Computed values

According to LDA, gamma''-NbNi₃ (I4/mmm) has an average DOS within approximately ±0.2 eV of the Fermi level of 0.396 states/eV per atom and an average Fermi velocity of 4.203 10⁵ m/s.
At the LAK level, ordered CdS₀.₅Te₀.₅ (R3̄m) shows an average DOS within approximately ±0.2 eV of the Fermi level of 0.170 states/eV per atom and an average Fermi velocity of 4.305 10⁵ m/s.
According to optB88-vdW, C1 N2 Nb4 (I4/mmm) has an average DOS within approximately ±0.2 eV of the Fermi level of 0.477 states/eV per atom.
According to PBE, face-centered tetragonal indium (+4.5% shear strain between [001] and [100]) has an average DOS within approximately ±0.2 eV of the Fermi level of 0.459 states/eV per atom, an average Fermi velocity of 14.28 10⁵ m/s, an E_strain of 1.119 meV atom⁻¹ and a shear stress of 0.316 GPa.
According to PBE, PtCu3 (Pm-3m) (-1.2% uniaxial strain along [001]) has an average DOS within approximately ±0.2 eV of the Fermi level of 0.448 states/eV per atom and an average Fermi velocity of 5.131 10⁵ m/s.
According to PW91, Ir1 La1 Si3 (I4mm) (+2% biaxial strain in the (001) plane, other dimensions held) has an average DOS within approximately ±0.2 eV of the Fermi level of 0.341 states/eV per atom, an E_strain of 12.17 meV atom⁻¹ and an average in-plane stress (tensile positive) of 4.978 GPa.
According to r2SCAN, NbRu2Al (Fm-3m) (at 9 GPa) has an average DOS within approximately ±0.2 eV of the Fermi level of 0.051 states/eV per atom.
At the r2SCAN level, C2 Hf1 Nb1 (P4/mmm) (on the lattice of TaNbC2) shows an average DOS within approximately ±0.2 eV of the Fermi level of 0.269 states/eV per atom and an average Fermi velocity of 7.758 10⁵ m/s.
At the r2SCAN level, B2 ScCu shows an average DOS within approximately ±0.2 eV of the Fermi level of 0.630 states/eV per atom and an average Fermi velocity of 5.390 10⁵ m/s.
At the LDA level, rock-salt scandium monoselenide (Fm3̄m) shows an average DOS within approximately ±0.2 eV of the Fermi level of 0.575 states/eV per atom, an average Fermi velocity of 6.802 10⁵ m/s, a polarization-averaged intraband plasma energy of 6.162 eV and a mean ρ_0 × λ over crystal directions of 9.310 10⁻¹⁶ Ω m².
According to LDA, Zr2TaC2N (P-3m1) has an average DOS within approximately ±0.2 eV of the Fermi level of 0.277 states/eV per atom.
At the PBE level, Mo2SiP (P-6m2) shows an average DOS within approximately ±0.2 eV of the Fermi level of 0.472 states/eV per atom and an average Fermi velocity of 4.278 10⁵ m/s.
According to PBE, β1-PdZn has an average DOS within approximately ±0.2 eV of the Fermi level of 0.224 states/eV per atom, an average Fermi velocity of 10.54 10⁵ m/s, a polarization-averaged intraband plasma energy of 7.072 eV, an intraband plasma frequency ω_p (E ∥ ab) of 6.070 eV, a Drude plasma energy ħω_p along the c axis of 8.737 eV and a mean ρ_0 × λ over crystal directions of 11.29 10⁻¹⁶ Ω m².
At the r2SCAN level, famatinite Cu₃SbS₄ (I4̄2m) shows an average DOS within approximately ±0.2 eV of the Fermi level of 0.139 states/eV per atom.
At the PBE level, lutetium dihydride (Fm3̄m) (on the lattice of LaH2) shows an average DOS within approximately ±0.2 eV of the Fermi level of 0.255 states/eV per atom, an average Fermi velocity of 6.163 10⁵ m/s, a Hill shear modulus of 21.93 GPa, a VRH Young's modulus of 44.83 GPa, an elastic stiffness constant C11 of 52.38 GPa and an elastic stiffness constant C12 of -2.74 GPa.
According to PBE, D022 VAl3 (I4/mmm) (+3% biaxial strain in the (001) plane, other dimensions held) (remark: doubtful) has an average DOS within approximately ±0.2 eV of the Fermi level of 0.229 states/eV per atom.
At the r2SCAN+SOC level, C1 N2 Nb1 Ti2 (I4mm) (on the lattice of Ti2VCN2) shows an average DOS within approximately ±0.2 eV of the Fermi level of 0.283 states/eV per atom.
According to PBE, body-centered cubic silver has an average DOS within approximately ±0.2 eV of the Fermi level of 0.284 states/eV per atom, an average Fermi velocity of 13.87 10⁵ m/s and an energy relative to the face-centred cubic (fcc) structure of 30.88 meV atom⁻¹.
At the WC level, VN (P-62m) (on the lattice of TaN) (remark: doubtful) shows an average DOS within approximately ±0.2 eV of the Fermi level of 0.414 states/eV per atom.
At the AM05 level, Al1 Nb2 Ti1 (P4/mmm) shows an average DOS within approximately ±0.2 eV of the Fermi level of 1.030 states/eV per atom and an average Fermi velocity of 2.678 10⁵ m/s.
According to r2SCAN+rVV10, Cu1 Ru2 (P3̄m1) has an average DOS within approximately ±0.2 eV of the Fermi level of 1.068 states/eV per atom and an average Fermi velocity of 4.178 10⁵ m/s.
At the PBE level, L12 Pt₃Sn (+2% biaxial strain in the (001) plane, other dimensions held) shows an average DOS within approximately ±0.2 eV of the Fermi level of 0.298 states/eV per atom and an average Fermi velocity of 3.026 10⁵ m/s.
According to PBEsol, 1T-niobium ditelluride (P3̄m1) (on the lattice of PdTe2) has an average DOS within approximately ±0.2 eV of the Fermi level of 1.319 states/eV per atom and an average Fermi velocity of 2.646 10⁵ m/s.
According to r2SCAN, Ge4 Ta1 W1 (P4/mmm) has an average DOS within approximately ±0.2 eV of the Fermi level of 0.262 states/eV per atom, a Hill shear modulus of 143.3 GPa, a VRH Young's modulus of 338.3 GPa, an elastic stiffness constant C11 of 297.5 GPa, an elastic stiffness constant C12 of 130.3 GPa and an elastic stiffness constant C13 of 87.80 GPa.
At the PBEsol level, rutile ruthenium dioxide (+1.5% uniaxial strain along [110]) shows an average DOS within approximately ±0.2 eV of the Fermi level of 0.597 states/eV per atom, a polarization-averaged intraband plasma energy of 3.661 eV, a mean ρ_0 × λ over crystal directions of 11.38 10⁻¹⁶ Ω m², an E_strain of 3.138 meV atom⁻¹ and a uniaxial stress (tension positive) of 6.347 GPa. When unstrained RuO2 (P42/mnm) is measured, the plasma energy is 5.22 eV (Drude term of Drude-Lorentz fit, bulk).
According to r2SCAN, body-centered cubic niobium has an average DOS within approximately ±0.2 eV of the Fermi level of 1.391 states/eV per atom and an average Fermi velocity of 6.071 10⁵ m/s.
According to PBEsol, Be (P63/mmc) has an average DOS within approximately ±0.2 eV of the Fermi level of 0.059 states/eV per atom, a polarization-averaged intraband plasma energy of 5.671 eV, an intraband plasma frequency ω_p (E ∥ ab) of 6.059 eV, a Drude plasma energy ħω_p along the c axis of 4.801 eV, a mean ρ_0 × λ over crystal directions of 19.28 10⁻¹⁶ Ω m² and an in-plane ρλ product of 17.30 10⁻¹⁶ Ω m².
According to PBEsol, δ-Al₃Ni₂ (+2% uniaxial strain along [0001]) has an average DOS within approximately ±0.2 eV of the Fermi level of 0.263 states/eV per atom, a polarization-averaged intraband plasma energy of 5.332 eV, an intraband plasma frequency ω_p (E ∥ ab) of 5.746 eV, a Drude plasma energy ħω_p along the c axis of 4.387 eV, a mean ρ_0 × λ over crystal directions of 13.63 10⁻¹⁶ Ω m² and an in-plane ρλ product of 11.82 10⁻¹⁶ Ω m².
At the r2SCAN level, hcp titanium shows an average DOS within approximately ±0.2 eV of the Fermi level of 0.902 states/eV per atom, an average Fermi velocity of 3.158 10⁵ m/s, a polarization-averaged intraband plasma energy of 3.916 eV, an intraband plasma frequency ω_p (E ∥ ab) of 3.856 eV, a Drude plasma energy ħω_p along the c axis of 4.032 eV and a mean ρ_0 × λ over crystal directions of 11.98 10⁻¹⁶ Ω m². Experimentally, it has a plasma energy of 2.52 eV (Drude fit by eye to infrared optical constants).
According to r2SCAN, Ag1 Cu1 In2 (P3m1) has an average DOS within approximately ±0.2 eV of the Fermi level of 0.334 states/eV per atom, a polarization-averaged intraband plasma energy of 8.115 eV, an intraband plasma frequency ω_p (E ∥ ab) of 8.254 eV, a Drude plasma energy ħω_p along the c axis of 7.830 eV, a mean ρ_0 × λ over crystal directions of 9.342 10⁻¹⁶ Ω m² and an in-plane ρλ product of 9.022 10⁻¹⁶ Ω m².
According to PBEsol, Pt5 Y1 (P6/mmm) has an average DOS within approximately ±0.2 eV of the Fermi level of 0.722 states/eV per atom, a polarization-averaged intraband plasma energy of 5.306 eV, an intraband plasma frequency ω_p (E ∥ ab) of 4.654 eV, a Drude plasma energy ħω_p along the c axis of 6.414 eV, a mean ρ_0 × λ over crystal directions of 9.530 10⁻¹⁶ Ω m² and an in-plane ρλ product of 12.33 10⁻¹⁶ Ω m².
At the PBE level, rock-salt LaTe (Fm-3m) (at 3 GPa) shows an average DOS within approximately ±0.2 eV of the Fermi level of 0.677 states/eV per atom, an average Fermi velocity of 6.558 10⁵ m/s, a polarization-averaged intraband plasma energy of 5.013 eV and a mean ρ_0 × λ over crystal directions of 13.58 10⁻¹⁶ Ω m².